Simulation summary

Within PBEsol, Nb1 S12 Y6 in #148 is found to have a mean atomic volume of 22.6 Å^3/atom.

Within AM05, AlB2P2As in I-4m2 is found to have a mean atomic volume of 15.0 Å^3/atom.

Within PET-MAD-S 1.6 (machine-learned potential), W2SiGe3 in Amm2 is found to have a mean atomic volume of 14.6 Å^3/atom.

Within r2SCAN, Ag3 O4 P1 in #121 is found to have a mean atomic volume of 14.3 Å^3/atom. Experiment gives Ag3 O4 P1 (P-43n) a volume of 13.68 Å³/atom (diffraction).

Within LDA, Co1 Ni1 O2 in #166 is found to have a mean atomic volume of 9.0 Å^3/atom.

Within SCAN+rVV10, Cd1 Mg2 O3 in #71 is found to have a mean atomic volume of 10.6 Å^3/atom.

Within PET-MAD-S 1.6+D3(BJ) (machine-learned potential), ordered Mg₀.₂₅Zn₀.₇₅O in #215 is found to have a mean atomic volume of 11.7 Å^3/atom.

As4 Si1 Sn1 Zn2 in #82 was studied in r2SCAN, where its mean atomic volume equals 23.3 Å^3/atom.

Within LDA, Ag1 Al1 Mg2 S4 in #121 is found to have a mean atomic volume of 20.9 Å^3/atom.

O6 Pb1 Sc2 Sn1 in #146 ((0001) biaxial strain, ε = +1%) was studied in r2SCAN, where its mean atomic volume equals 13.2 Å^3/atom.

Ba1 Ca1 Mg1 in #107 ((110) biaxial strain, ε = +2%) was studied in PBEsol, where its mean atomic volume equals 40.9 Å^3/atom.

Within MACE-MPA-0 (machine-learned potential), Al2 As5 B1 Ga1 In1 in #8 ((001) biaxial strain, ε = +3%) is found to have a mean atomic volume of 23.2 Å^3/atom.

Within r2SCAN, Cd4 Ge1 O8 Sn1 in #12 ((010) biaxial strain, ε = +0.5%) is found to have a mean atomic volume of 13.4 Å^3/atom.

Within PET-OMat-S (machine-learned potential), Co1 Ni1 Zr4 in #97 is found to have a mean atomic volume of 18.4 Å^3/atom.

Within PET-MAD-S 1.6+D3(BJ) (machine-learned potential), Cl2 Si1 in #62 is found to have a mean atomic volume of 27.4 Å^3/atom. When Cl2 Si1 (C2/c) is measured, the volume is 30.35 Å³/atom (293 K, diffraction).

Al4NP2Sb in P-4m2 was studied in PBEsol, where its mean atomic volume equals 18.9 Å^3/atom.

Cu2 La1 Ni3 in #191 ((0001) biaxial strain, ε = -2.4%) was studied in PET-OMat-S (machine-learned potential), where its mean atomic volume equals 14.3 Å^3/atom.

Ag2 Se4 Zn1 in #88 was studied in r2SCAN+SOC, where its mean atomic volume equals 21.9 Å^3/atom.

Within r2SCAN, As3 Ga2 In4 Sb3 in #156 (uniaxial strain ∥ [1-100]: -1%) is found to have a mean atomic volume of 29.8 Å^3/atom.

Within r2SCAN+SOC, Zr2TiCu in P42/mmc is found to have a mean atomic volume of 18.5 Å^3/atom.

Within rVV10, Ca1 Ga1 Mg1 Zn2 in #119 is found to have a mean atomic volume of 21.0 Å^3/atom.

Within r2SCAN+D3(BJ), As2 Cl2 O6 Ti1 in #147 is found to have a mean atomic volume of 19.7 Å^3/atom.

Ca1 O3 Pd1 in #182 was studied in SCAN+rVV10, where its mean atomic volume equals 13.4 Å^3/atom.

Bi1 C2 O3 in #12 was studied in HSE06+D3, where its mean atomic volume equals 14.3 Å^3/atom.